MgSiN2, (110) film, about 10 Å thick (on the ordered crystal's own axes), with Be for the outermost Mg
functional: DFT (PBEsol)
ionization potential: 6.3 eV

(11-20)-oriented PbSnSeTe surface (R3m), 6.6 Å thick film
functional: DFT (PBE)
ionization potential: 4.4 eV

(11-20)-oriented InScO3 surface (R3c), 8.2 Å thick film
functional: DFT (r2SCAN)
ionization potential: 6.8 eV

(11-20)-oriented CdHg2STe2 surface (P3m1), 4.5 Å thick film
functional: DFT (PBE)
ionization potential: 5.3 eV

Ge2SSe (P21/m), sheet, 3 layers
functional: DFT-LDA
ionization potential: 4.9 eV
measured: Ge2SSe (alloy, Pnma): ionisation energy 5.6 eV (XPS)

Sn2Pt2Se7S, nanosheet
functional: DFT (r2SCAN)
remark: doubtful
ionization potential: 5.8 eV

(010)-oriented cotunnite-type CaH2 surface, 7.1 Å thick film
functional: RPBE
ionization potential: 4.3 eV

(11-20)-oriented wurtzite InN surface, 7.0 Å thick film
functional: PBE+D4
ionization potential: 5.3 eV

WMoO4, Cr_Mo in a sheet, 1/6 substitution
functional: DFT (r2SCAN)
remark: doubtful
ionization potential: 6.8 eV

(0001)-oriented α-quartz SiO2 surface (P3221), 7.3 Å thick film
functional: DFT (PBEsol)
ionization potential: 8.5 eV
measured: SiO2 (amorphous): ionisation energy 9.4 eV

(001)-oriented SnGe surface (Pmma), H-terminated 12.3 Å slab
functional: r²SCAN+SOC
ionization potential: 4.5 eV

(010)-oriented Ga2AsP surface (Cm), 5.9 Å thick film
functional: HSE06@PBE
ionization potential: 5.9 eV

(110)-oriented chalcopyrite CdSnP2 surface (I-42d), 6.3 Å thick film
functional: HSE06@PBE
ionization potential: 5.7 eV

(100)-oriented LiAg2Br3 surface (Cmmm), 8.4 Å thick film
functional: DFT (PBE)
ionization potential: 5.0 eV

(001)-oriented rock salt AlN surface, 10.1 Å thick film
functional: HSE06+D3(BJ)
ionization potential: 5.4 eV
measured: AlN (P63mc): ionisation energy 9.5 eV (air-exposed epitaxial film, unchanged after sputter and anneal, synchrotron ARUPS)

HgSe, film, in (110) orientation,, around 9 Å in thickness
functional: DFT-LDA
ionization potential: 5.4 eV